Calculated properties

Ti2Mo2C3 [P-1] by r2SCAN meta-GGA -> volume 11 Å³/atom
ordered Cs2CaCl2I0.5Br1.5 [Amm2] by MACE-MPA-0 (machine-learned potential) -> volume 40 Å³/atom
Ca3MgSO3 [Amm2] by r2SCAN meta-GGA -> volume 15 Å³/atom
Ru8CoRhNi6 [Cm] by DFT (PBEsol) -> volume 12 Å³/atom
Sn2HgSeTe2 [C2] by HSE03 -> volume 29 Å³/atom
MgZnO2 [P3m1] by rigid-ion Morse (force field) -> volume 12 Å³/atom
Hg2InSe [C2/m] by DFT (PBEsol) -> volume 27 Å³/atom
Ag3PO4 (silver phosphate) [R3c] by DFT (PBEsol) -> volume 13 Å³/atom; vs experiment: Ag3PO4 (P-43n): volume = 13.68 Å³/atom (diffraction)
RaCoO6At [P312] by DFT (PBEsol) -> volume 16 Å³/atom
ScFe6Ge6 [P6/mmm] by r2SCAN meta-GGA (remark: not the ground state) -> volume 14 Å³/atom; vs experiment: volume = 13.66 Å³/atom (diffraction)
Co2MgSi [Immm] by r²SCAN+rVV10 -> volume 11 Å³/atom
La3IrNi2Sn3 [P-62m] by r²SCAN+rVV10 -> volume 22 Å³/atom
ordered K2.5Li0.5Sb [R-3m] by optB86b-vdW -> volume 37 Å³/atom
RbRuF6 (rubidium hexafluororuthenate(V)) [R-3m] by SevenNet-0 (machine-learned potential) -> volume 18 Å³/atom
SrMg5P4 [P-3m1] by HSE06 hybrid DFT -> volume 21 Å³/atom
Na2MoCl2F4 [C2/m] by DFT (PBEsol) -> volume 19 Å³/atom
CsNa2Ag3P2 [C2/m] by DFT (PBEsol) -> volume 24 Å³/atom
Bi3SbS2Se2Te2 [Cm] by r²SCAN+D3(BJ) -> volume 30 Å³/atom
In3P2As [Cc] by r2SCAN meta-GGA -> volume 27 Å³/atom
CaAu3Sn3 [P2_1/m] by DFT (PBEsol) -> volume 23 Å³/atom
bct tin [I4/mmm] by r²SCAN+SOC -> volume 27 Å³/atom; vs experiment: volume = 29.51 Å³/atom (diffraction)
Zr5BN4 [I4/m] by DFT (PBEsol) -> volume 12 Å³/atom
AlCu [P21/m] by EAM (force field) (remark: doubtful: it relaxed to a cell whose proportions differ from the given one's by over 8%) -> volume 13 Å³/atom; vs experiment: AlCu (C2/m): volume = 14.03 Å³/atom (diffraction)
NaAlH4 [I41/a] by DFT (PBEsol) -> volume 11 Å³/atom; vs experiment: volume = 11.92 Å³/atom (diffraction)
B2NAs [C2] by r²SCAN+D3(BJ) -> volume 14 Å³/atom
UO2F2 (uranyl fluoride) [R-3m] by r²SCAN+rVV10+SOC -> volume 15 Å³/atom; vs experiment: volume = 16.03 Å³/atom (diffraction)
ordered In0.6Al0.4As [C2/m] by DFT (PBEsol) -> volume 21 Å³/atom
La18Ir3Co2Ni [P-1] by r2SCAN meta-GGA -> volume 34 Å³/atom
Co4Ni5Pt [Amm2] by DFT (PBEsol) (remark: doubtful: it relaxed to a cell whose proportions differ from the given one's by over 8%) -> volume 11 Å³/atom
CsRbMgCrH6 [P3m1] by DFT (PBEsol) -> volume 16 Å³/atom
YScAg4 [Cmmm] by r2SCAN meta-GGA -> volume 20 Å³/atom
NaTaO3 (sodium tantalate) [R3c] by SCAN -> volume 12 Å³/atom; vs experiment: NaTaO3 (Pnma): volume = 12.54 Å³/atom (diffraction)